Simulation summary

| formula | symmetry | system | theory | remark | result | expt. |
|---|---|---|---|---|---|---|
| WAlN2 (11-20) surface | P3m1 | 7.4 Å thick film | SevenNet-0 (machine-learned potential) | - | surface energy 1.02 J/m² | - |
| Ni3Fe | Pmmn | - | PET-OMat-S (machine-learned potential) | - | volume 11.0 Å³ per atom | Ni3Fe (Pm-3m): volume = 11.14 Å³/atom (diffraction) |
| NaBiO2 (001) surface | P2_1/m | 6.5 Å thick film | PBE | doubtful: the cells may differ in a second way, such as a distortion that only some of them made, so their differences needn't come from the stated change | ionization potential 4.32 eV | - |
| ScSb2Se4Br | - | 2D sheet | PBEsol | - | electron affinity 4.31 eV | - |
| TaW3Si8 | P4/mmm | - | r2SCAN | - | density of states within about 0.4 eV of the Fermi level 0.208 states/eV per atom | - |
| ordered Cd0.5Zn0.5Se0.75S0.25 | Fmm2 | - | Stillinger-Weber (force field) | - | shear modulus (Hill average) 32.65 GPa; Young's modulus (Hill average) 83.85 GPa; highest zone-centre vibration of the computed cell 415.4 cm⁻¹; energy of mixing from CdZnS2 and CdZnSe2 in the P-4m2 structure 3.603 meV/atom; Poisson's ratio (Hill average) 0.284; longitudinal speed of sound in a polycrystal 4.512 km/s | - |
| 1T-hafnium disulfide | - | 2D sheet, 4-layer stack | r2SCAN+rVV10 | - | electron affinity 5.24 eV | - |
| TiAl4 (11-20) surface | R-3m | 7.3 Å thick film | PET-OMAD-S (machine-learned potential) | - | surface energy 1.38 J/m² | - |
| Co2Pd | P-3m1 | (11-20) surface, 6.6 Å film | PBE | - | calculated band gap 0.00 eV | - |
| Al6As5P | Cm | - | PET-OMat-S (machine-learned potential) | - | formation energy -0.50 eV per atom | - |
| Na9Cd2Ag16 | P-62m | well-separated dopants | PET-MAD-S 1.6 (machine-learned potential) | - | interaction energy of the pair (negative for attraction) -0.016 eV | - |
| MnAu2 (001) surface | I4/mmm | 12.9 Å thick film | PBEsol | - | work function 4.91 eV | - |
| WZ aluminum arsenide | - | S_As, substitution level 1/18 | SCAN | doubtful | net spin moment of the cell 0.200 μB; largest spin moment on one atom 0.004 μB | - |
| ordered Ga0.4Al0.6 (010) surface | C2/m | 5.9 Å thick film | r2SCAN | doubtful | density of states within about 0.2 eV of the Fermi level 0.338 states/eV per atom | - |
| Ta2Si | I4/mcm | - | LDA | - | density of states within about 0.4 eV of the Fermi level 0.601 states/eV per atom | - |
| germanium selenide (GeSe) | - | Al_Ge in a sheet, doped with 12.5% aluminum | PBEsol | - | calculated widest gap near the Fermi level 0.403 eV; calculated gap between filled and empty levels 0.000 eV | - |
| CuPt-ordered InP0.5As0.5 | - | - | BLYP | - | calculated gap between filled and empty levels 0.148 eV | - |
| silicon carbide (SiC) | P3m1 | Mo_Si (site 2 of 5), substitution level 1/20 | LDA | doubtful | net spin moment of the cell 0.249 μB; largest spin moment on one atom 0.205 μB | - |
| MgReN2 (11-20) surface | P6_3/mmc | 4.3 Å thick film | PBEsol | - | density of states within about 0.2 eV of the Fermi level 0.588 states/eV per atom | - |
| ScSbSe2Te | R3m | - | PET-OMat-S+D3(BJ) (machine-learned potential) | - | volume 26.7 Å³ per atom | - |
| marcasite iron disulfide | Pnnm | neutral V_Fe, supercell of 48 atoms, under iron-rich conditions | LDA | doubtful: it includes the strain energy of another functional's geometry | formation energy 3.61 eV | - |
| Na3WMo2O6 (100) surface | C2/m | 5.1 Å thick film | PBE | - | surface energy 1.53 J/m² | - |
| ordered Ga0.5Al0.5P0.75Sb0.25 | R3m | As_Sb, substitution level 1/4 | PET-MAD-S 1.6 (machine-learned potential) | - | substitution energy -1.05 eV | - |
| Ti4MoN5 | C2/m | C_N (next to 2 Mo and 4 Ti), substitution level 1/15 | r2SCAN | - | density of states within about 0.4 eV of the Fermi level 0.377 states/eV per atom | - |